Task: estimate the DFT (r2SCAN) result for MgTiZn6 (P4/mmm).
Answer: length of lattice vector a 3.992 angstrom and c 7.595 angstrom

Q: What does DFT (r2SCAN) give for AlSb (Pa-3)?
A: The length of lattice vector a is 7.566 angstrom.

Q: What does DFT (r2SCAN) give for Mg-site Au (Au_Mg) in ordered Mg0.5Zn0.5SiP2 (I-4) (substitution level 1/5)?
A: The length of lattice vector a is 5.526 angstrom, the c is 10.37 angstrom, the average bond length at the dopant site (4 nearest neighbors) is 2.425 angstrom and the relative variation of the volume per atom is -0.632 %.

Q: What does r2SCAN+D3(BJ) give for Ga4Se3S (Pmn21)?
A: The length of lattice vector a is 3.712 angstrom, the b is 15.96 angstrom and the c is 6.424 angstrom.

Task: estimate the DFT (r2SCAN) result for Ag3Cu5 (P4mm).
Answer: length of lattice vector a 2.787 angstrom and c 14.07 angstrom

Task: estimate the DFT (r2SCAN) result for RbCuCl3 (I4/mmm).
Answer: length of lattice vector a 6.863 angstrom, c 10.27 angstrom, theoretical density 3.505 g/cm3, average nearest-neighbor distance ⟨d_NN⟩ 2.478 angstrom and min. internuclear distance 2.206 angstrom

Task: estimate the DFT (r2SCAN) result for Hf substituting for Zn in chalcopyrite ZnSiAs2 (I-42d) (25% Hf).
Answer: length of lattice vector a 5.694 angstrom, c 11.02 angstrom, average bond length at the dopant site (4 nearest neighbors) 2.573 angstrom and relative variation of the volume per atom 4.005 %

Task: estimate the DFT (r2SCAN) result for In-site Mg (Mg_In) (next to 4 Sb) in ordered In0.5Al0.5P0.5Sb0.5 (R3m) (substitution level 1/8).
Answer: length of lattice vector a 4.190 angstrom, c 42.63 angstrom, average bond length at the dopant site (4 nearest neighbors) 2.695 angstrom and relative variation of the volume per atom -1.224 %

Task: estimate the DFT-PBEsol result for Ge substituting for Bi in NaMnBi (P4/nmm) (1 in 8).
Answer: length of lattice vector a 4.330 angstrom, c 7.588 angstrom, average bond length at the dopant site (4 nearest neighbors) 2.515 angstrom and relative variation of the volume per atom -3.123 %

Q: What does DFT (r2SCAN) give for LaIr2Ge (I41/amd)?
A: The length of lattice vector a is 4.193 angstrom and the c is 36.04 angstrom.

Task: estimate the DFT (r2SCAN) result for Se-site As (As_Se) (3-fold site) in KCuZrSe3 (Cmcm) (substitution level 1/18).
Answer: length of lattice vector a 3.875 angstrom, b 14.80 angstrom, c 10.22 angstrom, average bond length at the dopant site (3 nearest neighbors) 2.551 angstrom and relative variation of the volume per atom 0.239 %

Q: What does DFT (r2SCAN) give for Ni3Si (I4/mmm)?
A: The length of lattice vector a is 3.494 angstrom and the c is 13.68 angstrom.

Q: What does DFT (r2SCAN) give for In4GaAl2As7 (Cm)?
A: The length of lattice vector a is 13.86 angstrom, the b is 4.182 angstrom and the c is 12.57 angstrom.

Q: What does DFT (r2SCAN) give for KInGe2O6 (C2/c)?
A: The length of lattice vector a is 10.35 angstrom, the b is 9.528 angstrom, the c is 5.636 angstrom, the theoretical density is 4.891 g/cm3, the average nearest-neighbor distance ⟨d_NN⟩ is 1.876 angstrom and the cell angle beta (conventional cell) is 105.0 deg.

Q: What does DFT-PBEsol give for α-Fe?
A: The length of lattice vector a is 2.785 angstrom, the theoretical density is 8.590 g/cm3, the average nearest-neighbor distance ⟨d_NN⟩ is 2.411 angstrom and the min. internuclear distance is 2.411 angstrom.
When it is measured, a = 2.866 Å (bcc, powder XRD) and the density is 7.87 g/cm³ (α, bcc, 298 K).

Q: What does DFT (r2SCAN) give for Te-site Sb (Sb_Te) (site 1 of 7) in Cd6HgTe7 (P1) (substitution level 1/14)?
A: The length of lattice vector a is 4.588 angstrom, the b is 8.038 angstrom, the c is 14.02 angstrom, the average bond length at the dopant site (4 nearest neighbors) is 2.776 angstrom and the relative variation of the volume per atom is -0.299 %.

Task: estimate the DFT-PBEsol result for Ni-site Li (Li_Ni) in tetragonal NiCr2O4 (substitution level 1/4) (remark: doubtful).
Answer: length of lattice vector a 5.807 angstrom, c 8.215 angstrom, average bond length at the dopant site (4 nearest neighbors) 1.950 angstrom and relative variation of the volume per atom 0.087 %

Task: estimate the DFT-PBEsol result for In2STe2 (Fdd2).
Answer: length of lattice vector a 10.98 angstrom, b 11.12 angstrom and c 13.11 angstrom

Q: What does DFT-PBEsol give for Co-site Fe (Fe_Co) in Sc3CoPd2 (P4/mmm) (substitution level 1/4)?
A: The length of lattice vector a is 3.149 angstrom, the c is 9.928 angstrom, the average bond length at the dopant site (8 nearest neighbors) is 2.686 angstrom and the relative variation of the volume per atom is -0.419 %.

Task: estimate the DFT (r2SCAN) result for Li substituting for Co (next to 3 B) in Co23B6 (Fm-3m) (1 in 23).
Answer: length of lattice vector a 10.37 angstrom, average bond length at the dopant site (3 nearest neighbors) 2.166 angstrom and relative variation of the volume per atom 0.283 %

Q: What does DFT (r2SCAN) give for ScZrGe4 (Amm2)?
A: The length of lattice vector a is 3.770 angstrom, the b is 3.825 angstrom, the c is 15.24 angstrom, the theoretical density is 6.450 g/cm3, the average nearest-neighbor distance ⟨d_NN⟩ is 2.672 angstrom and the min. internuclear distance is 2.542 angstrom.

Task: estimate the DFT (r2SCAN) result for CsNaHgTe2 (C2/m).
Answer: length of lattice vector a 7.104 angstrom, b 16.26 angstrom and c 6.990 angstrom

Task: estimate the DFT (r2SCAN) result for In-site Pb (Pb_In) (site 2 of 3) in ordered InP0.5As0.5 (I2_12_12_1) (substitution level 1/16).
Answer: length of lattice vector a 6.039 angstrom, b 6.043 angstrom, c 24.10 angstrom, average bond length at the dopant site (4 nearest neighbors) 2.745 angstrom and relative variation of the volume per atom 1.514 %

Task: estimate the DFT (r2SCAN) result for Te-site As (As_Te) (site 2 of 2) in ordered CdSe0.2Te0.8 (I-4m2) (substitution level 1/12).
Answer: length of lattice vector a 4.542 angstrom, c 32.34 angstrom, average bond length at the dopant site (4 nearest neighbors) 2.598 angstrom and relative variation of the volume per atom -1.561 %